Calculated properties

Compound	Space group	System	Method	Result	measured
Zn₂SrO₃	Cmc2₁, No. 36	-	HSE06	theoretical smallest valence-to-conduction band separation at the same k-point 3.30 eV	-
In₄BaTe₇	Pmn2₁, No. 31	-	HSE06	theoretical smallest valence-to-conduction band separation at the same k-point 1.92 eV; D_calc 5.22 g cm⁻³; formation energy with respect to competing phases 38 meV per atom	-
AlCo₄Mn₃	Im3̄m, No. 229	double counting: fixed, bands: pbesol, kelvin: 600	PBEsol+DMFT at 600 K with a fixed double counting, paramagnetic	Eg (DMFT, paramagnetic) 0.0 eV; maximum persistent local magnetic moment along one axis in the paramagnetic state (DMFT) 3.21 μ_B; maximum DMFT instantaneous local moment √⟨m_z²⟩ 3.44 μ_B	-
Mn₂MoB₄	Immm, No. 71	-	r2SCAN	formation energy -0.45 eV per atom	-
FeSi-type RuSi	-	-	QSGW	theoretical energy band gap 0.41 eV	band gap 0.26 eV (electrical transport)
HgCu₂Se₂S	Cmc2₁, No. 36	-	r2SCAN	formation energy -0.19 eV per atom	-
murdochite-type MnNi₆O₈	Fm3̄m, No. 225	(210) face	r2SCAN+U	surface energy per unit area 1.77 J m⁻²	-
AlSI	P21/m	-	diffusion Monte Carlo on cohesion (with LDA's fixed nodes)	DMC cohesive energy 3.67 eV per atom	-
MgNa₂H₄	I4/mmm, No. 139	-	r2SCAN+rVV10	formation energy -0.30 eV per atom	-
Mg₂BaSe₃	Immm, No. 71	-	HSE06	theoretical smallest valence-to-conduction band separation at the same k-point 2.78 eV	-
Cd2Ge2Sb3N	C2	(201) surface	r2SCAN	surface energy per unit area 0.46 J m⁻²	-
Pt₂S₃	R3̄m, No. 166	(0001) face	r2SCAN+rVV10	surface energy per unit area 0.21 J m⁻²	-
RhCa	Cmcm, No. 63	-	r2SCAN	formation energy -0.35 eV per atom	-
SrSn3Te4	R-3m	-	r2SCAN+rVV10	B0 44 GPa	-
Sr6YAl(BO3)6	R-3	-	r2SCAN	total magnetic moment per atom 0.00 μB/atom	-
TaLiO₂	R3m, No. 160	-	HSE06	theoretical smallest valence-to-conduction band separation at the same k-point 2.75 eV	-
Cu7V6O19	P-1	-	r2SCAN+U	V/N 10.7 Å³/atom	-
Cd3ZnTe4	I-42m	-	HSE06+D3	theoretical smallest valence-to-conduction band separation at the same k-point 1.83 eV; theoretical fundamental gap including spin–orbit effects 1.52 eV; D_calc 5.95 g cm⁻³; formation energy with respect to competing phases 2 meV per atom	-
Al₄BaO₇	C2/c, No. 15	-	diffusion Monte Carlo on cohesion (with LDA's fixed nodes, against r2SCAN)	ΔE_coh (DMC − DFT) 0.03 eV per atom	-
hexagonal Ni₃N	-	-	r2SCAN	V/N 9.6 Å³/atom	-
Na₄SiO₄	P1̄, No. 2	-	G0W0 with the Bethe-Salpeter equation (from r2SCAN)	theoretical optical energy gap from BSE on top of G0W0 5.74 eV; G0W0-BSE energy of the first direct exciton 5.83 eV; theoretical exciton binding energy Eb accounted for in the optical band gap 1.05 eV	-
ScCo2Al	Fm-3m	-	r2SCAN	V/N 13.1 Å³/atom	-
BiTi₂Zr	P4₂/mmc, No. 131	double counting: fixed, bands: pbesol, kelvin: 600	PBEsol+DMFT at 600 K with a fixed double counting, paramagnetic	Eg (DMFT, paramagnetic) 0.0 eV; m*/m_band (DMFT) 1.34; Sommerfeld coefficient γ per formula unit from DMFT 24.7 mJ/(mol K²); maximum persistent local magnetic moment along one axis in the paramagnetic state (DMFT) 0.46 μ_B; maximum DMFT instantaneous local moment √⟨m_z²⟩ 1.74 μ_B	-
WTaO₅	C2/c, No. 15	-	HSE06	theoretical energy band gap 1.38 eV	-